Computed values

When MgIrRhAl in F-43m is calculated with DFT (PBEsol), the elastic constant C44 is 113.7 GPa, the Drude plasma energy (mean over directions) is 6.649 eV, the resistivity times mean free path, ρλ (mean over directions) is 10.63 10⁻¹⁶ Ω m², the Poisson's ratio (Hill average) is 0.261, the longitudinal speed of sound in a polycrystal is 5.622 km/s and the transverse speed of sound in a polycrystal is 3.197 km/s. When WMnIrRh in I-4m2 is calculated with PET-OMat-S (machine-learned potential) (remark: not the ground state), the elastic constant C44 is 168.8 GPa, the Poisson's ratio (Hill average) is 0.216, the longitudinal speed of sound in a polycrystal is 4.810 km/s, the transverse speed of sound in a polycrystal is 2.896 km/s and the elastic Debye temperature is 393.9 K. When PtNiCu$_{6}$ in P4/mmm is calculated with MACE-MPA-0 (machine-learned potential), the elastic constant C44 is 91.51 GPa, the Poisson's ratio (Hill average) is 0.330, the longitudinal speed of sound in a polycrystal is 4.630 km/s, the transverse speed of sound in a polycrystal is 2.331 km/s and the elastic Debye temperature is 336.5 K. When MgScSi2 in P4/mmm is calculated with MACE-MPA-0 (machine-learned potential), the elastic constant C44 is 50.74 GPa, the Poisson's ratio (Hill average) is 0.254, the longitudinal speed of sound in a polycrystal is 6.662 km/s, the transverse speed of sound in a polycrystal is 3.824 km/s and the elastic Debye temperature is 492.3 K. When NaGeP in R3m is calculated with PET-OMAD-S (machine-learned potential), the elastic constant C44 is 16.10 GPa, the Poisson's ratio (Hill average) is 0.228, the longitudinal speed of sound in a polycrystal is 4.762 km/s, the transverse speed of sound in a polycrystal is 2.827 km/s and the elastic Debye temperature is 335.6 K. When Rh2In2Sn in P-3m1 is calculated with PET-MAD-S 1.6 (machine-learned potential), the elastic constant C44 is 49.53 GPa, the Poisson's ratio (Hill average) is 0.323, the longitudinal speed of sound in a polycrystal is 4.385 km/s, the transverse speed of sound in a polycrystal is 2.243 km/s and the elastic Debye temperature is 279.5 K. When Y$_{2}$VAsO$_{8}$ in I$\bar{4}$m2 is calculated with PET-OMAD-S (machine-learned potential), the elastic constant C44 is 51.88 GPa, the Poisson's ratio (Hill average) is 0.323, the longitudinal speed of sound in a polycrystal is 6.711 km/s, the transverse speed of sound in a polycrystal is 3.431 km/s and the elastic Debye temperature is 484.6 K. When Cs2AsBr5 in I4mm, no. 107 is calculated with PET-OMat-S (machine-learned potential), the elastic constant C44 is 4.55 GPa, the Poisson's ratio (Hill average) is 0.268, the longitudinal speed of sound in a polycrystal is 1.903 km/s, the transverse speed of sound in a polycrystal is 1.071 km/s and the elastic Debye temperature is 101.2 K. We ran PET-MAD-S 1.6+D3(BJ) (machine-learned potential) on KGeP in P3m1 and found that its elastic constant C44 is 28.88 GPa, its Poisson's ratio (Hill average) is 0.221, its longitudinal speed of sound in a polycrystal is 5.005 km/s, its transverse speed of sound in a polycrystal is 2.994 km/s and its elastic Debye temperature is 339.3 K. When LiNbOsSn in F$\bar{4}$3m is calculated with N12, the elastic constant C44 is 115.7 GPa, the Poisson's ratio (Hill average) is 0.287, the longitudinal speed of sound in a polycrystal is 5.275 km/s, the transverse speed of sound in a polycrystal is 2.882 km/s and the elastic Debye temperature is 384.2 K. When MgBi2 in I4122 is calculated with DFT-LDA, the elastic constant C44 is 15.23 GPa and the Poisson's ratio (Hill average) is 0.353. We ran SevenNet-0 (machine-learned potential) on Ba4MgAl in P4/mmm and found that its elastic constant C44 is 2.18 GPa, its Poisson's ratio (Hill average) is 0.357, its longitudinal speed of sound in a polycrystal is 2.461 km/s, its transverse speed of sound in a polycrystal is 1.159 km/s and its elastic Debye temperature is 106.8 K. When SrPd$_{2}$P$_{2}$ in P4/mmm is calculated with PET-OMat-S (machine-learned potential), the elastic constant C44 is 30.46 GPa, the Poisson's ratio (Hill average) is 0.305, the longitudinal speed of sound in a polycrystal is 4.683 km/s, the transverse speed of sound in a polycrystal is 2.479 km/s and the elastic Debye temperature is 314.0 K. In experiments on SrPd2P2 (I4/mmm), the Debye temperature is 302 K (single crystal, calorimetric, relaxation calorimetry). We ran MACE-MPA-0 (machine-learned potential) on VNi$_{5}$ in P4/mmm and found that its elastic constant C44 is 121.0 GPa, its Poisson's ratio (Hill average) is 0.326, its longitudinal speed of sound in a polycrystal is 5.981 km/s, its transverse speed of sound in a polycrystal is 3.039 km/s and its elastic Debye temperature is 453.2 K. We ran SevenNet-0 (machine-learned potential) on W$_{2}$VSi$_{2}$ in P4/mbm and found that its elastic constant C44 is 66.86 GPa, its Poisson's ratio (Hill average) is 0.389, its longitudinal speed of sound in a polycrystal is 4.684 km/s, its transverse speed of sound in a polycrystal is 1.994 km/s and its elastic Debye temperature is 276.6 K. When LiMgPtBi in F$\bar{4}$3m is calculated with hybrid DFT (HSE06), the elastic constant C44 is 38.24 GPa, the Poisson's ratio (Hill average) is 0.372, the longitudinal speed of sound in a polycrystal is 3.389 km/s, the transverse speed of sound in a polycrystal is 1.532 km/s and the elastic Debye temperature is 195.4 K.